Rb₃VO₄ [P4̄3m] by LAK => calculated lowest direct bandgap 2.569 eV
SrBi₂ZrO₆ [R3], under 4 GPa pressure by evGW@r2SCAN => calculated lowest direct bandgap 4.423 eV
InGa2AlO6 [R-3], at 10 GPa by r2SCAN => calculated lowest direct bandgap 3.858 eV
CsBr2 [C2/m] by B1WC => calculated lowest direct bandgap 3.115 eV
In₂P₂S₂Te₅Se [P1], +1% [010] uniaxial strain, lateral dimensions fixed by LDA => calculated lowest direct bandgap 0.673 eV
MgGa₂SnN₄ [I4̄2m] by LC-ωPBE => calculated lowest direct bandgap 7.561 eV
Al₄PAsSb₂ [R3m], [11̄00], [112̄0] shear strain component = +1.2% by optB88-vdW => calculated lowest direct bandgap 0.454 eV
Mg₂CdZn₂Se₅ [I4̄m2], at the lattice parameters of Mg₂CdZn₂S₅ by HISS => calculated lowest direct bandgap 3.637 eV
4H-Ge, ε_[112̄0] = -1.6%, uniaxial by HSE06 => calculated lowest direct bandgap 0.555 eV, ΔE vs. the undeformed cell 2.687 meV/atom, applied uniaxial stress (σ > 0 for tension) -2.368 GPa
CsNaOsO₄ [I4̄], biaxially strained by -1.5% in the (100) plane by DSH => calculated lowest direct bandgap 5.133 eV
Be₂SnSiP₄ [I4̄], biaxially strained by +2% in the (001) plane by HSE06 => calculated lowest direct bandgap 1.914 eV
Li₂Nb₂Se₃S [P3m1], ε_[112̄0] = +3%, uniaxial by Hartree-Fock => calculated lowest direct bandgap 5.002 eV
PbSiO₃ [Pm3̄m] by PBEsol+SOC => calculated lowest direct bandgap 2.962 eV
Lu₂OSeF₂ [R3̄m], biaxially strained by +2% in the (112̄0) plane by HSE12+SOC => calculated lowest direct bandgap 3.748 eV
ordered In₀.₂₅Al₀.₇₅N [Amm2], ε_[100] = -1.6%, uniaxial by PBEsol => calculated lowest direct bandgap 1.848 eV
scheelite-type CaMoO₄, biaxially strained by +2% in the (110) plane by PBEsol => calculated lowest direct bandgap 3.336 eV [experiment: unstrained CaMoO4 (tetragonal scheelite, I41/a): band gap 4.5 eV (single crystal, optical absorption)]
Cd₃Se₂Te [P3m1], biaxially strained by +1.5% in the (0001) plane by PBEsol (remark: doubtful: the gap is so narrow that the bands may be crossed or inverted) => calculated lowest direct bandgap 0.126 eV
Cd2Zn4Se4STe [P1], on the lattice of Mg2Zn4Se4STe by DD-r2SCANH => calculated lowest direct bandgap 2.688 eV
Sn₃N₄ [Pnma] by r2SCAN+SOC => calculated lowest direct bandgap 0.747 eV [experiment: Sn3N4 (γ, spinel, Fd-3m): band gap 1.55 eV]
RbAlPH [P6₃mc] by PBEsol => calculated lowest direct bandgap 2.538 eV
AlP [P4₂/mnm] by r2SCANh => calculated lowest direct bandgap 2.705 eV [experiment: AlP (F-43m): smallest direct gap 3.62 eV]
MgB₂SiO₆ [R3̄] by vdW-DF2 => calculated lowest direct bandgap 6.386 eV
cubic BN, +2.4% biaxial strain parallel to (110), zero out-of-plane strain by DD-r2SCANH => calculated lowest direct bandgap 10.74 eV [experiment: BN (hexagonal (layered), P63/mmc): smallest direct gap 6.42 eV (film, 300 K, photocurrent excitation spectroscopy)]
half-Heusler HfPtGe [F4̄3m], ε_[001] = +1.2%, uniaxial by mTASK => calculated lowest direct bandgap 1.761 eV
CsK₃AuCl₃ [Pm3̄m], biaxially strained by +1.5% in the (111) plane by r2SCAN => calculated lowest direct bandgap 4.313 eV
In₅AlN₆ [Pmm2] by r2SCAN => calculated lowest direct bandgap 0.281 eV
Mg₂ZnCdHf₂O₈ [Imm2] by TASK => calculated lowest direct bandgap 4.726 eV
BaSnF₆ [R3̄m], ε_[112̄0] = -2%, uniaxial by DD-RSH-CAM+SOC => calculated lowest direct bandgap 11.85 eV
ordered SrSe₀.₈Te₀.₂ [Immm], ε_[001] = +1.2%, uniaxial by LDA => calculated lowest direct bandgap 2.007 eV
LiSr₂AgO₄ [P4/mmm], ε_[001] = +3%, uniaxial by HSEsol => calculated lowest direct bandgap 2.530 eV, ΔE vs. the undeformed cell 6.165 meV/atom, applied uniaxial stress (σ > 0 for tension) 4.867 GPa
ordered ZnSe₀.₅Te₀.₅ [R3m], +3% biaxial strain parallel to (0001), zero out-of-plane strain by HSE06 => calculated lowest direct bandgap 1.436 eV [experiment: unstrained ZnSe0.5Te0.5 (alloy, F-43m): band gap 2.12 eV]
KLiZnSe₂ [I4̄m2] by GW (G₀W₀@r2SCAN) => calculated lowest direct bandgap 3.434 eV